[r2SCAN meta-GGA] Gd2W4O15 [P2_1/c]: density = 6.24 g/cm³, energy above competing phases = 24 meV/atom, cohesive energy = 6.64 eV/atom
[HSE06 hybrid DFT] Lu2IBr5 [C2]: theoretical least direct gap = 4.53 eV
[strained cells' stresses (r²SCAN)] Ag3Ge2Si3P6 [I-43m], temperature: 900, bands: hse06, carriers: holes, doping: 19: longitudinal modulus, as AMSET was given it = 139 GPa
[MPB, on r²SCAN+rVV10 with the gap of HSE06] W4B4Se11S [P-3m1]: least pitch of two waveguides at 1550 nm = 1020 nm
[HSE06 hybrid DFT] Rb4Hf2(O2)F10 [Pnnm]: theoretical band gap = 6.26 eV
[r2SCAN meta-GGA] In4S3 [C2/m], temperature: 300: lattice thermal conductivity along c at 300 K by the Boltzmann equation in r2SCAN = 0.39 W/(m K)
[HSE06 hybrid DFT] vanadia (V2O5) [P4/nmm]: volume = 14.0 Å³ per atom [measured: V2O5 (Pmmn): volume = 12.65 Å³/atom (diffraction)]
[DFT (PBEsol)] Ru4Pd2Ag7Zn2Ge3 [P4/mmm]: formation energy = -0.18 eV per atom